Ca$_2$CdZnS$_4$ (calcium cadmium zinc sulfide) (Pmm2, #25) was studied in HSE06, where its volume equals 26.7 Å³/atom.
AcHClI (R3m, #160) was studied in HSE06+D3(BJ), where its calculated band gap equals 4.88 eV.
Within LDA, BaSiGe (P2/c, #13) (2 + 2 superlattice) is found to have a density of states within about 0.4 eV of the Fermi level of 0.262 states/eV per atom.
InCrFBr$_2$ (P4/mmm, #123) was studied in CHGNet 0.3.0 (machine-learned potential), where its elastic constant C11 equals 21.19 GPa, its elastic constant C12 equals 28.10 GPa, its elastic constant C13 equals 14.93 GPa, its elastic constant C33 equals 95.84 GPa and its elastic constant C44 equals 4.40 GPa.
Within SevenNet-0 (machine-learned potential), Y$_2$Ni$_2$Cu$_2$ZnCd (Pm, #6) (1 + 1 superlattice) is found to have an energy of formation of -0.27 eV/atom.
Within r2SCAN, eta-AuSn$_4$ (Ccce, #68) is found to have a density of states within about 0.4 eV of the Fermi level of 0.405 states/eV per atom.
VMo2Si3C6 (P3m1) was studied in LDA, where its density of states within about 0.4 eV of the Fermi level equals 0.463 states/eV per atom.
Within HSE06, In$_2$S (indium sulfide) (R$\bar{3}$m, #166) is found to have a density of states within about 0.4 eV of the Fermi level of 0.292 states/eV per atom.
Within LDA, intermetallic MnPd$_4$Cu$_3$ (P4/mmm, #123) is found to have an energy of formation of -0.11 eV/atom.
Within BLYP, Ni4In3Sn3 (P2/m) (1 + 1 superlattice) (remark: doubtful: it includes the strain energy of another functional's geometry) is found to have an energy of formation of 0.07 eV/atom.
intermetallic CoPdMnNi (R3m, #160) (1 + 1 superlattice) was studied in r2SCAN, where its density of states within about 0.4 eV of the Fermi level equals 0.827 states/eV per atom, its spin polarisation near the Fermi level equals -62.38 % and its largest spin moment on one atom equals 3.796 μB.
Within AM05, intermetallic Ti$_2$Pd$_3$Pt$_3$ (R$\bar{3}$m, #166) (2 + 2 superlattice) (remark: doubtful: the average over energy may be far from the value at the Fermi level itself, and can even change the other way) is found to have a density of states within about 0.4 eV of the Fermi level of 0.727 states/eV per atom.
intermetallic PtNi$_4$ (I4/m, #87) was studied in PBEsol, where its net moment equals 0.57 μB/atom.
BaSrZr$_2$As$_4$ (barium strontium zirconium arsenide) (P$\bar{3}$m1, #164) (2 + 2 superlattice) was studied in HSE06, where its density of states within about 0.4 eV of the Fermi level equals 0.123 states/eV per atom.
Within HSE12s, intermetallic Au$_3$CuIn (P3m1, #156) is found to have a density of states within about 0.4 eV of the Fermi level of 0.278 states/eV per atom.
Within v2-sregTM, SnSeS (P$\bar{3}$m1, #164) (2 + 2 superlattice) is found to have a calculated band gap of 0.87 eV. As measured, SnSeS (alloy, P-3m1) has a band gap of 1.59 eV (nanostructure, diffuse reflectance).